formula; symmetry; method; lowest direct quasiparticle bandgap at the evGW₀ level [eV]; observed
CdCa2Sb2; Pnma; evGW0 from r2SCAN; 0.95; -
MgGa2GeN4; I-42m; evGW0 from r2SCAN; 3.96; -
WCaSr2O6; P21/c; evGW0 from r2SCAN; 5.59; band gap 3.6 eV (powder, diffuse reflectance)
Sc4In2O9; P-3c1; evGW0 from r2SCAN; 6.14; -
Ag2BaF4; I41/a; evGW0 from r2SCAN; 4.82; -
Zn2SrAs2; P-3m1; evGW0 from r2SCAN; 1.34; -
InGeSe; R-3m; evGW0 from r2SCAN; 0.87; -
Ca2O2Cl2; C2/m; evGW0 from r2SCAN; 8.00; -